Mg6S4TeSe [P3], -1.2% biaxial strain in the (0001) plane | PET-OMat-S (machine-learned potential) | cell volume per atom 25.0 Å^3/atom
GeHfO4 [Cmmm] | rSCAN | cell volume per atom 10.9 Å^3/atom; vs measured: GeHfO4 (I41/a): volume = 10.34 Å³/atom (diffraction)
Sc2Co2Ni [Cmce] | PBE | cell volume per atom 15.1 Å^3/atom
In2SbAs [P-4m2] | PBE | cell volume per atom 33.0 Å^3/atom
Ni5Sr [P6/mmm] | PET-OMat-S (machine-learned potential) | cell volume per atom 14.4 Å^3/atom
AlInN2 [P3m1], +0.75% equibiaxial strain in (0001) | LDA | cell volume per atom 12.8 Å^3/atom
Zn2Cd2S3Se [Cm] | PBEsol | cell volume per atom 22.8 Å^3/atom
β-cuprous chloride, +1% equibiaxial strain in (0001) | SevenNet-l3i5 (machine-learned potential) | cell volume per atom 19.9 Å^3/atom; vs measured: unstrained CuCl (P63mc): volume = 21.25 Å³/atom (diffraction)
Ru5W4Ti [P4/mmm], +1.6% equibiaxial strain in (001) | PBEsol | cell volume per atom 14.7 Å^3/atom
CSi2 [C2/m] | PET-OMat-S (machine-learned potential) | cell volume per atom 13.4 Å^3/atom
TiSnC2 [R-3m], at p = 1.5 GPa | PBEsol | cell volume per atom 11.5 Å^3/atom
LaPd2Ge2 [I4/mmm], at 6 GPa | PBE | cell volume per atom 18.8 Å^3/atom
VTiO4 [Pc], +0.5% [001] uniaxial strain | MACE-MPA-0 (machine-learned potential) | cell volume per atom 10.6 Å^3/atom
HgZnSe2 [R3m] | PET-OMat-S (machine-learned potential) | cell volume per atom 27.1 Å^3/atom
SiC3O8 [C2] | PBEsol | cell volume per atom 8.6 Å^3/atom
In2Zr3Na3C2 [P-4m2] | PBEsol | cell volume per atom 19.5 Å^3/atom
L12 Ag3Mg [Pm-3m] | PET-OMAD-S (machine-learned potential) | cell volume per atom 16.9 Å^3/atom; vs measured: volume = 17.34 Å³/atom (diffraction)
TiHfPb2O6 [Fm-3m], +0.75% equibiaxial strain in (001) | PBE+U | cell volume per atom 13.7 Å^3/atom
Ta3Hf [Cmmm], -1.5% [001] uniaxial strain | PBEsol | cell volume per atom 18.4 Å^3/atom
MnFePd3Ni3 [P4mm] | PBEsol | cell volume per atom 12.5 Å^3/atom
magnesium sulphide [P3m1], -1% equibiaxial strain in (0001) | PET-OMat-S+D3(BJ) (machine-learned potential) | cell volume per atom 22.0 Å^3/atom; vs measured: unstrained MgS (Fm-3m): volume = 17.61 Å³/atom (diffraction)
ZnMgF4 [I4_1/amd], at p = 2.5 GPa | PBE | cell volume per atom 10.4 Å^3/atom
PtPd2NiSi4 [Pm], -1.5% biaxial strain in the (001) plane | SevenNet-l3i5 (machine-learned potential) | cell volume per atom 14.3 Å^3/atom
WMo2ReS8 [Pmm2], -2.4% uniaxial strain along [010] | GFN1-xTB (tight binding) (remark: doubtful: it relaxed to a cell whose proportions differ from the given one's by over 8%) | cell volume per atom 17.1 Å^3/atom
AlIn2ScN4 [P-42m] | PBE | cell volume per atom 14.2 Å^3/atom
Cu2NF [P-4m2] | PET-OMat-S (machine-learned potential) | cell volume per atom 11.9 Å^3/atom
Hf2W2C3 [R-3m], +0.5% uniaxial strain along [0001] | PET-OMat-S (machine-learned potential) | cell volume per atom 12.8 Å^3/atom
WC-type niobium mononitride [P-6m2], +1.2% equibiaxial strain in (10-10) | PBEsol | cell volume per atom 10.8 Å^3/atom; vs measured: unstrained NbN (P-6m2): volume = 10.44 Å³/atom (diffraction)
Zn2Be3Mg3S8 [C2/m] | PBE | cell volume per atom 17.5 Å^3/atom
Nb3B4 [Immm], -3% biaxial strain in the (001) plane | PET-OMAD-S (machine-learned potential) | cell volume per atom 9.9 Å^3/atom; vs measured: unstrained Nb3B4 (Immm): volume = 10.97 Å³/atom (diffraction)
PdPTe [Cm], +2% [100] uniaxial strain | MACE-MPA-0 (machine-learned potential) (remark: doubtful: it relaxed to a cell whose proportions differ from the given one's by over 8%) | cell volume per atom 20.1 Å^3/atom
Tl4C2TeSe [R3m] | PBE+D3(BJ) | cell volume per atom 25.9 Å^3/atom